{"formula": "MnFePtNi", "sg": "P4mm, tetragonal", "xc": "PBE", "magnetization M [μ_B/atom]": 1.84}
{"formula": "VLiI2F", "sg": "C2/m, monoclinic", "case": "at the lattice parameters of VCuI2F", "xc": "LDA", "magnetization M [μ_B/atom]": 0.00}
{"formula": "GaFeO3", "sg": "R-3, rhombohedral", "xc": "revTPSS", "magnetization M [μ_B/atom]": 0.00, "experiment": "GaFeO3 (orthorhombic Pc2_1n, Pna21): saturation moment per atom = 0.09 μB (ceramic, 5 K, vibrating sample magnetometry)"}
{"formula": "SrMn2O3", "sg": "Cmmm, orthorhombic", "xc": "PBE", "magnetization M [μ_B/atom]": 1.23}
{"formula": "VSeTe", "case": "atomically thin sheet, uniaxially strained by +3% along a shortest lattice vector", "xc": "PBEsol", "magnetization M [μ_B/atom]": 0.33}
{"formula": "LaFeO3", "sg": "R-3c", "case": "at 4 GPa", "xc": "PBEsol", "magnetization M [μ_B/atom]": 0.55, "experiment": "LaFeO3 (orthorhombic perovskite, Pnma) at ambient pressure: saturation moment per atom = 0.0088 μB (single crystal, in a saturating field, weak ferromagnetic moment of canted antiferromagnet)"}
{"formula": "AuCrSe2", "sg": "P-3m1, trigonal", "xc": "PBEsol", "magnetization M [μ_B/atom]": 0.77}
{"formula": "La3TiAl2O9", "sg": "Cmmm", "case": "+0.8% biaxial strain in the (001) plane", "xc": "PBEsol", "magnetization M [μ_B/atom]": 0.06}
{"formula": "MnFe2", "sg": "P-3m1", "case": "-1% biaxial strain in the (0001) plane", "xc": "PBEsol", "magnetization M [μ_B/atom]": 1.64}
{"formula": "FeCoPtNi", "sg": "Pmmm, orthorhombic", "case": "(010) plane strained biaxially by +1.6%", "xc": "optB88-vdW", "magnetization M [μ_B/atom]": 1.40, "experiment": "unstrained Fe0.25Co0.25Ni0.25Pt0.25 (alloy, Fm-3m): saturation moment per atom = 1.456 μB (50 K, isothermal magnetization curve)"}
{"formula": "cobalt aluminide", "sg": "R-3m, rhombohedral", "case": "(0001) plane strained biaxially by +1%", "xc": "r2SCAN+rVV10", "magnetization M [μ_B/atom]": 0.84}
{"formula": "chromium dihydride", "sg": "Fm-3m, cubic", "xc": "PBE", "remark": "not the ground state", "magnetization M [μ_B/atom]": 0.30}